Simulation summary

InGaSe2 [Pm], Mg_Ga center (site 3 of 4), 1 in 8 by PBE+D3(BJ) → calculated widest DOS gap near the Fermi level E_F 0.315 eV, calculated HOMO-LUMO gap 0.000 eV
WMoS2Se2 [P3m1], Te_S center (next to 3 Mo), 1 in 8 by GFN1-xTB (tight binding) → calculated widest DOS gap near the Fermi level E_F 1.053 eV, calculated HOMO-LUMO gap 1.053 eV [experiment: WMoS2Se2 (alloy, P63/mmc): optical gap 1.74 eV (nanostructure, UV-Vis absorbance)]
TiPtGe [I-4m2], under +0.8% of biaxial strain in the (001) plane (on the ordered crystal's own axes) by DFT (PBE) → calculated widest DOS gap near the Fermi level E_F 0.893 eV, calculated HOMO-LUMO gap 0.893 eV
calcite-type GaBO3 by HSE06@PBE → calculated widest DOS gap near the Fermi level E_F 6.105 eV, calculated HOMO-LUMO gap 6.105 eV
ZrTiSe4, Sb_Se center (next to 2 Ti and 1 Zr) in a sheet, 1 in 24 by DFT-LDA → calculated widest DOS gap near the Fermi level E_F 0.240 eV, calculated HOMO-LUMO gap 0.000 eV
C, B_C center in a sheet, 12.5% B by hybrid DFT (HSE06) (remark: doubtful: the moment doesn't fit the electron count, so bands are partly filled on this k-mesh) → calculated widest DOS gap near the Fermi level E_F 0.281 eV, calculated HOMO-LUMO gap 0.000 eV, total magnetic moment per cell 0.556 μB, maximum site-projected spin moment 0.143 μB
scheelite-type CaSeO4, neutral V_Se center, 24-atom cell by HSEsol (remark: doubtful) → calculated widest DOS gap near the Fermi level E_F 2.498 eV
BaSb2O6 [P-31m], neutral V_Sb center, 27-atom cell by HSE06@PBE → calculated widest DOS gap near the Fermi level E_F 1.891 eV, calculated HOMO-LUMO gap 1.503 eV, total magnetic moment per cell 5 μB, maximum site-projected spin moment 0.415 μB
tetragonal WO3 [P4/nmm], neutral W_i center, 32-atom cell by DFT (PBE) (remark: doubtful: the moment doesn't fit the electron count, so bands are partly filled on this k-mesh) → calculated widest DOS gap near the Fermi level E_F 0.934 eV, calculated HOMO-LUMO gap 0.000 eV [experiment: undoped WO3 (P21/c): band gap 2.8 eV (approximate)]
ZnV2O6 [C2] by HSEsol → calculated widest DOS gap near the Fermi level E_F 4.006 eV, calculated HOMO-LUMO gap 4.006 eV [experiment: ZnV2O6 (C2/m): band gap 2.09 eV (powder, diffuse reflectance)]
Ga3AlO6 [R3] by PBE+D3(BJ) → calculated widest DOS gap near the Fermi level E_F 2.935 eV, calculated HOMO-LUMO gap 2.935 eV [experiment: Al0.5Ga1.5O3 (alloy, monoclinic beta, C2/m): band gap 5.15 eV (film, XPS energy loss onset)]
Ge9Si11P [Cm], close pair by r2SCANh → calculated widest DOS gap near the Fermi level E_F 0.780 eV, calculated HOMO-LUMO gap 0.780 eV
WMoSe2Te2 [P3m1], Br_Se center (next to 3 W), 1 in 8 by DFT (PBEsol) → calculated widest DOS gap near the Fermi level E_F 0.512 eV, calculated HOMO-LUMO gap 0.000 eV
3C-SiC [F-43m], Sb substituting for Si, 1 in 16 by hybrid DFT (HSE06) → calculated widest DOS gap near the Fermi level E_F 2.095 eV, calculated HOMO-LUMO gap 0.000 eV [experiment: undoped SiC (beta, F-43m): band gap 2.4 eV]
Ge3Si5 [P3m1], neutral Ge_Si center (site 3 of 5), 32-atom cell by GFN1-xTB (tight binding) → calculated widest DOS gap near the Fermi level E_F 0.237 eV, calculated HOMO-LUMO gap 0.237 eV
MgAl2S4 [Fd-3m] by DFT (PBEsol) → calculated widest DOS gap near the Fermi level E_F 2.429 eV, calculated HOMO-LUMO gap 2.429 eV [experiment: MgAl2S4 (Pnma): band gap 4.33 eV (single crystal, 13 K, optical absorption)]
PbGeO3 [R3c], neutral V_Pb center, 30-atom cell by DFT (PBE) → calculated widest DOS gap near the Fermi level E_F 0.433 eV, calculated HOMO-LUMO gap 0.433 eV [experiment: PbGeO3 (phase not stated): optical gap 3.94 eV (powder, nanostructure, flower-like microstructures of nanorods 100-300 nm wide, optical absorption edge)]
wurtzite BN by DFT (PBEsol) → calculated widest DOS gap near the Fermi level E_F 4.983 eV, calculated HOMO-LUMO gap 4.983 eV [experiment: BN (hexagonal, P63/mmc): band gap 5.8 eV (298 K)]
InGa3GeO8 [P1], neutral O_i center, 26-atom cell by HSE06@PBE → calculated widest DOS gap near the Fermi level E_F 3.271 eV, calculated HOMO-LUMO gap 3.271 eV
GeSn3Si2N8 [C2], neutral Si_Sn center (site 2 of 2), 28-atom cell by DFT-LDA → calculated widest DOS gap near the Fermi level E_F 1.316 eV, calculated HOMO-LUMO gap 1.316 eV
Mg2ZnO3 [P-3m1], under +1.2% of biaxial strain in the (0001) plane ({111} on the underlying cubic axes) by HSE06@PBE → calculated widest DOS gap near the Fermi level E_F 5.170 eV, calculated HOMO-LUMO gap 5.170 eV
Zn4Si3GeN8 [P1], O_N center (site 6 of 8), 1 in 16 by DFT (r2SCAN) → calculated widest DOS gap near the Fermi level E_F 3.160 eV, calculated HOMO-LUMO gap 0.000 eV
B1 AgCl, K_Ag center, 1 in 16 by DFT (PBEsol) → calculated widest DOS gap near the Fermi level E_F 0.859 eV, calculated HOMO-LUMO gap 0.859 eV [experiment: undoped AgCl (face-centred cubic, Fm-3m): band gap 3.3 eV]
CsSb2S4 [P-1], neutral V_Cs center, 28-atom cell by DFT (r2SCAN) → calculated widest DOS gap near the Fermi level E_F 1.084 eV, calculated HOMO-LUMO gap 0.599 eV [experiment: undoped CsSb2S4 (P-1): band gap 2.05 eV (experimental gap quoted from McCarthy and Kanatzidis)]
Ta2Nb4AsP5 [Cm], neutral As_P center (site 2 of 5), 36-atom cell by PBE0 (remark: doubtful) → calculated widest DOS gap near the Fermi level E_F 0.777 eV, calculated HOMO-LUMO gap 0.777 eV
H4CdZnO4 [P2/m], neutral V_H center (site 2 of 2), 30-atom cell by r2SCAN+D3(BJ) → calculated widest DOS gap near the Fermi level E_F 2.315 eV, calculated HOMO-LUMO gap 0.121 eV
Cd5STe4 [Cm] by DFT (PBE) → calculated widest DOS gap near the Fermi level E_F 0.268 eV, calculated HOMO-LUMO gap 0.268 eV
alpha-Ge3N4 by hybrid DFT (HSE06) → calculated widest DOS gap near the Fermi level E_F 3.419 eV, calculated HOMO-LUMO gap 3.419 eV
GeSi2 [P-3m1] by DFT (PBEsol) → calculated widest DOS gap near the Fermi level E_F 0.296 eV, calculated HOMO-LUMO gap 0.296 eV
Ge2Si [F222], neutral Si_Ge center (next to 2 Ge and 2 Si), under -1% of biaxial strain in the (110) plane ({100} on the underlying cubic axes), 30-atom cell by HSE03 → calculated widest DOS gap near the Fermi level E_F 0.792 eV, calculated HOMO-LUMO gap 0.792 eV
HgZn2S3 [P63mc], Al substituting for Hg, 1 in 6 by DFT (PBE) → calculated widest DOS gap near the Fermi level E_F 0.419 eV, calculated HOMO-LUMO gap 0.000 eV
CaPbF4 [R-3m], neutral V_Pb center, under -1% of biaxial strain in the (0001) plane ({111} on the underlying cubic axes), 24-atom cell by HSE06@PBE → calculated widest DOS gap near the Fermi level E_F 3.477 eV, calculated HOMO-LUMO gap 2.376 eV